Calculated properties

Crystal & Symmetry & System & Functional & Result & observed \\
\hline
In5NP3As & Imm2 & -2% uniaxial strain along [100] & HISS+SOC & calculated E_g (direct) 0.761 eV; energy relative to the unstrained structure 3.279 meV per atom; axial stress under uniaxial loading (tensile positive) -2.287 GPa & - \\
ordered Sc0.75Ga0.25N & Pmmm & +0.8% biaxial strain in the (010) plane & PBEsol0 & calculated E_g (direct) 2.164 eV & - \\
HfAuGa & F-43m & +1% biaxial strain in the (001) plane & HSE06 hybrid DFT & calculated E_g (direct) 1.239 eV & - \\
2H-aluminium nitride & - & -0.75% biaxial strain in the (11-20) plane & r2SCAN meta-GGA & calculated E_g (direct) 4.937 eV & unstrained AlN (adamantine, P63mc): band gap 6.2 eV (300 K) \\
Ga3Al2N4P & Cm & +1% biaxial strain in the (010) plane & HISS & calculated E_g (direct) 1.894 eV; energy relative to the unstrained structure 3.016 meV per atom; half-trace of the in-plane stress tensor (compression negative) 3.928 GPa & - \\
chalcopyrite AgGaS2 & I-42d & +3% biaxial strain in the (110) plane & rMGGAC & calculated E_g (direct) 2.122 eV & unstrained AgGaS2 (I-42d): band gap 2.58 eV \\
TlBr2I & P63/mmc & - & r2SCAN meta-GGA & calculated E_g (direct) 2.037 eV & - \\
ordered SrS0.2Se0.8 & I4/mmm & at 1 GPa & HSE06 hybrid DFT & calculated E_g (direct) 3.118 eV & - \\
PdS2Cl6 & P-1 & at 2 GPa & DFT-LDA & calculated E_g (direct) 1.453 eV & - \\
ordered LiIn0.5Ga0.5S2 & I-4 & - & HSE06 hybrid DFT & calculated E_g (direct) 3.690 eV; direction-averaged hole mass m_h (harmonic mean) 0.685 m_e & - \\
ordered Mo0.25W0.75O3 & Pm & +1.6% biaxial strain in the (001) plane, other dimensions held & SCAN0 & calculated E_g (direct) 3.352 eV & - \\
ordered In0.5Ga0.5PO4 & C2 & - & PBE0 & calculated E_g (direct) 6.493 eV; arithmetic mean of the Voigt and Reuss shear moduli 17.79 GPa; E_VRH 37.84 GPa; ν_H 0.063; longitudinal sound speed in the polycrystalline material 3.409 km/s; transverse elastic wave velocity in the polycrystal 2.328 km/s & - \\